Computed values

PbTi₂ZrS₆ (P4/mmm, tetragonal) / rev-vdW-DF2 (remark: doubtful: it includes the strain energy of another functional's geometry) / formation energy from the elements -0.95 eV atom⁻¹
SnTiO₃ (Imma, orthorhombic) / DFT-PBE / formation energy from the elements -2.22 eV atom⁻¹
Li₇VAs₄ (C2/c, monoclinic) / DFT-PBE / formation energy from the elements -0.66 eV atom⁻¹
ZnGeN2 (P21/c) / SevenNet-0 (machine-learned potential) / formation energy from the elements -0.17 eV atom⁻¹
B1 carborundum / rev-vdW-DF2 / formation energy from the elements 0.45 eV atom⁻¹ [observed: SiC (phase not stated): formation enthalpy = -65.3 kJ/mol, or -0.338 eV/atom (298 K)]
Mn₅CuSe₆ (R3̄, rhombohedral) / RPBE (remark: not the ground state; doubtful: it includes the strain energy of another functional's geometry) / formation energy from the elements -0.33 eV atom⁻¹
Rb₃Gd₂Cl₉ (P3̄m1, trigonal) / PBE+U / formation energy from the elements -2.57 eV atom⁻¹
Sb2STe2 (R3m) / r2SCAN+rVV10 / formation energy from the elements -0.16 eV atom⁻¹
BaCaHf2O6 (Pm) / DFT-PBEsol / formation energy from the elements -3.43 eV atom⁻¹
H₂HgSiO₄ (Pmc2₁, orthorhombic) / DFT-PBEsol / formation energy from the elements -1.42 eV atom⁻¹
AlPTe₄ (I222, orthorhombic) / r2SCAN+D3(BJ) / formation energy from the elements -0.06 eV atom⁻¹
Si8C5Ge3 (Pm) / DFT-PBE (remark: doubtful: it includes the strain energy of another functional's geometry) / formation energy from the elements 0.40 eV atom⁻¹
YScAl2O6 (I-42m) / DFT-PBE (remark: doubtful: it includes the strain energy of another functional's geometry) / formation energy from the elements -3.16 eV atom⁻¹
In₇N₅As₂ (R3m, rhombohedral) / DFT-PBE / formation energy from the elements 0.08 eV atom⁻¹
barium monogermanide (BaGe) (Cmcm, orthorhombic) / DFT (LDA) / formation energy from the elements -0.68 eV atom⁻¹
Al₃PAs₂ (Cm, monoclinic) / PET-OMAD-S (machine-learned potential) / formation energy from the elements -0.47 eV atom⁻¹
ScCu2InO4 (C2/m) / DFT-PBEsol / formation energy from the elements -1.79 eV atom⁻¹
InGaSb2 (Cm), Cm order with 54% unlike pairs / r2SCAN+D3(BJ) (remark: doubtful: it includes the strain energy of another functional's geometry) / formation energy from the elements -0.17 eV atom⁻¹
YSc₂AlN₄ (Cccm, orthorhombic) / DFT-PBEsol (remark: doubtful: it includes the strain energy of another functional's geometry) / formation energy from the elements -1.64 eV atom⁻¹
Mg₂TlInI₈ (Cmmm, orthorhombic) / SevenNet-0 (machine-learned potential) / formation energy from the elements -0.88 eV atom⁻¹
Cd₂MnZnTe₄ (Cm, monoclinic) / MACE-MPA-0 (machine-learned potential) / formation energy from the elements -0.40 eV atom⁻¹
senarmontite (antimony sesquioxide) / rev-vdW-DF2 / formation energy from the elements -1.47 eV atom⁻¹ [observed: formation enthalpy = -344.3 kcal/mol for Sb4O6 (senarmontite, 298 K)]
tetragonal perovskite strontium zirconium trioxide / DFT-r2SCAN (remark: doubtful: it includes the strain energy of another functional's geometry) / formation energy from the elements -3.63 eV atom⁻¹ [observed: SrZrO3 (Pnma): formation enthalpy = -1767.3 kJ/mol (298 K)]
SnGeSeTe (R3m, rhombohedral) / PW91 (remark: doubtful: it includes the strain energy of another functional's geometry) / formation energy from the elements -0.25 eV atom⁻¹
rutile rhodium(IV) oxide / DFT-r2SCAN (remark: doubtful: it includes the strain energy of another functional's geometry) / formation energy from the elements -1.00 eV atom⁻¹ [observed: formation enthalpy = -245 kJ/mol (extrapolated from measurements at 850 to 1,050 K, at 298 K, from a solid-state electrochemical cell's emf)]
Hf₂N₂O (P2, monoclinic) / DFT (LDA) (remark: doubtful: it includes the strain energy of another functional's geometry) / formation energy from the elements -2.52 eV atom⁻¹
Ga₃AlO₆ (R3, rhombohedral) / DFT-PBEsol / formation energy from the elements -2.22 eV atom⁻¹
ScAlN₂ (R3̄m, rhombohedral), ordered, space group R3̄m, 12% unlike pairs / rev-vdW-DF2 (remark: doubtful: it includes the strain energy of another functional's geometry) / formation energy from the elements -1.75 eV atom⁻¹
CaPb (P4/mmm, tetragonal) / DFT-PBEsol / formation energy from the elements -0.58 eV atom⁻¹ [observed: formation enthalpy = -119.7 kJ/mol, or -0.6203 eV/atom]
In2GaSeS3 (P3m1) / r2SCAN+rVV10 (remark: doubtful: it includes the strain energy of another functional's geometry) / formation energy from the elements -0.65 eV atom⁻¹
Mn₄Ga₅Sn (P4/m, tetragonal) / DFT-PBE / formation energy from the elements 0.03 eV atom⁻¹
MnAl₄ (Im3̄m, cubic) / SevenNet-0 (machine-learned potential) / formation energy from the elements -0.18 eV atom⁻¹ [observed: MnAl4 (P63/mmc): formation enthalpy = -108.4 kJ/mol]